DFT results

GeZrO3 [Pm-3m, no. 221]
functional: vdW-DF-cx
polycrystalline Poisson's ratio ν (Hill average): 0.318
longitudinal wave speed cL in a polycrystal: 7.161 km s⁻¹
S-wave velocity of the polycrystalline material: 3.700 km s⁻¹
Debye temperature derived from elastic moduli: 514.3 K

cubic Na3PSe4
functional: DFT (r2SCAN)
polycrystalline Poisson's ratio ν (Hill average): 0.375
longitudinal wave speed cL in a polycrystal: 3.002 km s⁻¹
S-wave velocity of the polycrystalline material: 1.344 km s⁻¹
Debye temperature derived from elastic moduli: 155.6 K

pyrite-type PtP2 [Pa-3]
functional: DFT (PBE)
polycrystalline Poisson's ratio ν (Hill average): 0.227
longitudinal wave speed cL in a polycrystal: 6.096 km s⁻¹
S-wave velocity of the polycrystalline material: 3.623 km s⁻¹
Debye temperature derived from elastic moduli: 475.6 K

zinc-blende SnC [F-43m]
functional: DFT (PBEsol)
polycrystalline Poisson's ratio ν (Hill average): 0.233
empirically estimated Vickers hardness: 13.35 GPa
longitudinal wave speed cL in a polycrystal: 6.098 km s⁻¹
S-wave velocity of the polycrystalline material: 3.598 km s⁻¹
Debye temperature derived from elastic moduli: 472.1 K

zinc-blende MgSe
functional: DFT-LDA
polycrystalline Poisson's ratio ν (Hill average): 0.362
longitudinal wave speed cL in a polycrystal: 4.606 km s⁻¹
S-wave velocity of the polycrystalline material: 2.144 km s⁻¹
Debye temperature derived from elastic moduli: 244.8 K

cubic diamond (C)
functional: WC
polycrystalline Poisson's ratio ν (Hill average): 0.076
empirically estimated Vickers hardness: 77.20 GPa
longitudinal wave speed cL in a polycrystal: 17.92 km s⁻¹
S-wave velocity of the polycrystalline material: 12.14 km s⁻¹
Debye temperature derived from elastic moduli: 2201 K
observed: Poisson's ratio 0.07 (diamond, 298 K), Knoop hardness 7000 kgf/mm² (diamond, natural), longitudinal speed of sound 18 km/s (diamond, 293 K), transverse speed of sound 12.31 km/s (cubic, 298 K, quasi-isotropic), Debye temperature 1860 K (diamond, 3-layer polytype, calorimetric, fitted where Cm = half of 3R)

rock-salt CaO [Fm-3m]
functional: rSCAN
polycrystalline Poisson's ratio ν (Hill average): 0.219
longitudinal wave speed cL in a polycrystal: 8.219 km s⁻¹
S-wave velocity of the polycrystalline material: 4.930 km s⁻¹
Debye temperature derived from elastic moduli: 677.2 K
observed: Poisson's ratio 0.21 (polycrystal, 298 K), longitudinal speed of sound 8.155 km/s (rock salt, 298 K, Hill average of single-crystal constants, ultrasonic pulse), transverse speed of sound 4.92 km/s (rock salt, 298 K, Hill average of single-crystal constants, ultrasonic pulse), Debye temperature 671 K (300 K, from elastic constants)

TiPtSi [F-43m, no. 216]
functional: DFT (PBEsol)
polycrystalline Poisson's ratio ν (Hill average): 0.320
longitudinal wave speed cL in a polycrystal: 5.542 km s⁻¹
S-wave velocity of the polycrystalline material: 2.851 km s⁻¹
Debye temperature derived from elastic moduli: 371.7 K

AlAs [Pa-3]
functional: DFT (PBEsol)
polycrystalline Poisson's ratio ν (Hill average): 0.255
empirically estimated Vickers hardness: 6.348 GPa
longitudinal wave speed cL in a polycrystal: 5.629 km s⁻¹
S-wave velocity of the polycrystalline material: 3.229 km s⁻¹
Debye temperature derived from elastic moduli: 387.1 K
observed: AlAs (F-43m): longitudinal speed of sound 5.7 km/s (approximate, derived from GaAs/AlAs superlattice line frequencies with elastic model, along growth axis, Raman folded acoustic phonons), Debye temperature 416 K (single crystal); AlAs (zincblende, F-43m): Poisson's ratio 0.3, Vickers hardness 5 GPa

rock-salt CsF
functional: DFT (r2SCAN)
polycrystalline Poisson's ratio ν (Hill average): 0.319
longitudinal wave speed cL in a polycrystal: 2.939 km s⁻¹
S-wave velocity of the polycrystalline material: 1.516 km s⁻¹
Debye temperature derived from elastic moduli: 168.1 K
observed: Poisson's ratio 0.318 (Voigt-Reuss-Hill average of Haussühl's measured elastic constants), Debye temperature 245 K (from measurements near half the Debye temperature)

GeO2 [Pa-3], on the lattice of RuO2
functional: DFT (r2SCAN)
polycrystalline Poisson's ratio ν (Hill average): 0.226
longitudinal wave speed cL in a polycrystal: 7.360 km s⁻¹
S-wave velocity of the polycrystalline material: 4.379 km s⁻¹
Debye temperature derived from elastic moduli: 683.1 K
observed: unstrained GeO2 (amorphous): Poisson's ratio 0.192, transverse speed of sound 2.21 km/s (290 K); unstrained GeO2 (rutile, P42/mnm): longitudinal speed of sound 8.56 km/s (298 K), Debye temperature 773.3 K (293 K, from elastic constants, Hill average of single-crystal elastic constants, ultrasonic pulse)

diamond cubic Si [Fd-3m]
functional: DFT-LDA
polycrystalline Poisson's ratio ν (Hill average): 0.234
empirically estimated Vickers hardness: 9.445 GPa
longitudinal wave speed cL in a polycrystal: 8.732 km s⁻¹
S-wave velocity of the polycrystalline material: 5.147 km s⁻¹
Debye temperature derived from elastic moduli: 628.2 K
observed: Poisson's ratio 0.23 (substrate, approximate), Knoop hardness 1150 kgf/mm² (diamond, 300 K), longitudinal speed of sound 9050 m/s (average value), transverse speed of sound 5.34 km/s, Debye temperature 645 K (single crystal, 280 K)